Computed values

Within HSE, In6GaAs6Sb [R3m] is found to have a theoretical energy band gap of 0.00 eV.
In experiments on MnGe (P213), the band gap is 0 eV (a metal, no gap). manganese monogermanide [Pm-3m] was studied in HSE12s, where its theoretical energy band gap equals 0.00 eV.